DFT results

ordered In0.5Al0.5N (P3m1, #156) (at 2 GPa) was studied in MN15, where its calculated band gap equals 3.77 eV. Measurements on In0.5Al0.5N (alloy, wurtzite, P63mc) find an optical gap of 2.56 eV (film, sputtered on sapphire, degenerate n-type 10^20-10^21 cm-3, Burstein-Moss shifted).
Y2ScInN4 (I4/mmm) was studied in hybrid DFT (HSE06), where its calculated band gap equals 1.56 eV.
Within vdW-DF-C09, MnSnS4 (P2/m) (+4.5% shear strain between [010] and [001]) is found to have a calculated band gap of 0.00 eV.
Within HSEsol, In3Au6Nb2Ta (Cmmm, #65) is found to have a calculated band gap of 0.00 eV.
Within hybrid DFT (HSE06), Re3WS6Te2 (P3m1, #156) is found to have a calculated band gap of 0.00 eV.
Within RS-DDH, AuCsO2 (C2/m, #12) is found to have a calculated band gap of 3.32 eV.
Within MS2, Ga4InCuY (P4/mmm, #123) is found to have a calculated band gap of 0.00 eV.
Within DFT-PBEsol, ordered ZnS0.5Se0.5 (P3m1, #156) (-0.5% biaxial strain in the (0001) plane) is found to have a calculated band gap of 1.46 eV.
Within B3PW91, Na2CsGd3S6 (C2/m, #12) is found to have a calculated band gap of 3.30 eV.
Within r²SCANh, NiC2N2Se2 (C2/m, #12) is found to have a calculated band gap of 2.05 eV.
Zr2HfN (C2, #5) (+1% uniaxial strain along [100]) was studied in hybrid DFT (HSE06), where its calculated band gap equals 0.00 eV.
Within DFT-PBEsol, ordered Ga0.25Al0.75As0.5Sb0.5 (P-4m2, #115) is found to have a calculated band gap of 0.74 eV.
Within hybrid DFT (HSE06), V3Mo3Au2 (R32) (on the lattice of V3Mo3Ni2) is found to have a calculated band gap of 0.00 eV.
Within hybrid DFT (HSE06), NbYO4 (P2/c, #13) is found to have a calculated band gap of 4.97 eV. Experimentally, NbYO4 (monoclinic fergusonite, C2/c) has a band gap of 4.55 eV (powder, UV-vis diffuse reflectance).
Within hybrid DFT (HSE06), ZrNb5 (Cmmm) is found to have a calculated band gap of 0.00 eV.
Within DFT (LDA), AlPdF6 (C2/m, #12) is found to have a calculated band gap of 0.00 eV.
Pb2Ge3C (Cm, #8) was studied in hybrid DFT (HSE06), where its calculated band gap equals 0.00 eV.
ordered SrSe0.8Te0.2 (Immm, #71) (+3.6% uniaxial strain along [001]) was studied in r²SCAN0, where its calculated band gap equals 3.60 eV.
Within hybrid DFT (HSE06), ordered Mg0.25Cd0.75Te (P3m1, #156) (+2% uniaxial strain along [1-100]) is found to have a calculated band gap of 1.76 eV.
Ga2Ca3O6 (I4/mmm, #139) (at 3 GPa) was studied in DFT (r2SCAN), where its calculated band gap equals 2.35 eV.
AgLi5H4At2 (C222, #21) was studied in hybrid DFT (HSE06), where its calculated band gap equals 2.72 eV.
Within DFT-PBEsol, Ni2Pt3Ba (P6/mmm, #191) is found to have a calculated band gap of 0.00 eV.
Li3Zr3PdPt2Ga3 (Imm2) was studied in DD-PBE0, where its calculated band gap equals 1.35 eV.
Within r²SCAN+D3(BJ)-ATM, AgCd2GaSe4 (I-42m) is found to have a calculated band gap of 0.89 eV. In experiments on AgCd2GaSe4 (Pmn21), the band gap is 1.7 eV (293 K, optical absorption edge).